First-principles data

InP2O4Br [P4/mmm] was studied in r2SCAN (remark: without LO-TO splitting), where its highest zone-center phonon frequency equals 606 cm-1. KScSe2 [P-3m1] was studied in vdW-DF3-opt1, where its formation energy equals -1.7 eV/atom. LaTlSSe [P-6m2] was studied in r2SCAN, where its computed smallest direct gap equals 2.610 eV. FrCs3I4 [Cmmm] was studied in r2SCAN, where its formation energy equals -1.9 eV/atom. Within PBEsol+D3(BJ), CaMgSe2 [P-4m2] is found to have an energy of mixing from MgSe and CaSe in the F-43m structure of 28.98 meV/atom. CaAg5Mg [I-4m2] was studied in PBEsol (remark: without LO-TO splitting), where its highest zone-center phonon frequency equals 291 cm-1. Measurements on Fe3Sn (P63/mmc) find an ordered moment of 2.27 μB (single crystal, for Fe, 2 K, SQUID saturation magnetisation per Fe). Within PBEsol+SOC, hexagonal Fe3Sn is found to have a density of states within about 0.2 eV of the Fermi level of 0.649 states/eV per atom, a largest spin moment on one atom of 2.360 μB and a largest orbital moment on one atom, in size of 0.068 μB. Within PBEsol, NaHTe [P21/m] is found to have a formation energy of -0.4 eV/atom. Within OFR2, InAl6Sb3As4 [C2/m] is found to have a computed band gap of 0.0 eV. BaVNiP2 [I-4m2] (+0.8% biaxial strain in the (110) plane) was studied in vdW-DF-cx, where its density of states within about 0.2 eV of the Fermi level equals 0.470 states/eV per atom, its spin polarisation near the Fermi level equals 48.28 % and its largest spin moment on one atom equals 0.837 μB. YCu6Sb [P4/mmm] was studied in r2SCAN, where its formation energy equals 0.1 eV/atom. Mo4CuGa [I422] was studied in PET-OMat-S (machine-learned potential), where its lowest optical phonon at the zone centre (negative if imaginary) equals 90.91 cm⁻¹.